Calculated properties

* monoclinic Ba₂Mg(PO₄)₂ (P2₁/c): HSE06 calculated band gap 6.5 eV
* AlTaBr8 (Cmcm): HSE06 calculated band gap 2.9 eV
* orthorhombic ZnTiN₂ (Pna2₁), start: r²SCAN: GW (G0W0 from r²SCAN) calculated band gap 3.6 eV
* monoclinic ZrVO₄ (P2/c): HSE06 calculated band gap 2.9 eV
* monoclinic As₂TeSe₂ (P2₁/c): DD-RSH-CAM with spin-orbit coupling calculated band gap 2.0 eV; vs expt.: As2TeSe2 (amorphous): optical gap 1.01 eV (optical absorption edge)
* Na2BeSiO4 (P21/c): HSE06 calculated band gap 6.5 eV
* tetragonal CsAlTe₂ (I4/mcm): r²SCAN+rVV10 calculated band gap 2.3 eV
* monoclinic Li₂ZrO₃: PBE0 calculated band gap 6.3 eV; vs expt.: smallest direct gap 5.5 eV (powder, UV-vis diffuse reflectance)
* Cu16Cd7Sn8WTe16S16 (Cm): HSE06 calculated band gap 0.4 eV
* orthorhombic KMg₄(PO₄)₃ (Pnnm): HSE06 calculated band gap 7.0 eV
* monoclinic Bi₂O₂(SO₄) (P2₁/c): r2SCAN calculated band gap 4.2 eV
* monoclinic Pt₄AlGe₃ (Pm): r2SCAN calculated band gap 0.0 eV
* monoclinic Mg₂Sn₂Sb₃P (C2): DD-RSH-CAM with spin-orbit coupling calculated band gap 1.0 eV
* triclinic Mg₁₅Zn₉Se₁₆S₈ (P1), no spin: r²SCANh calculated band gap 3.6 eV
* monoclinic Lu₇Y₈InO₁₆(O₂)₈ (Cm): HSE06 calculated band gap 5.3 eV
* zinc-blende BeS (F4̄3m): HSE06 calculated band gap 4.1 eV; vs expt.: band gap 5.5 eV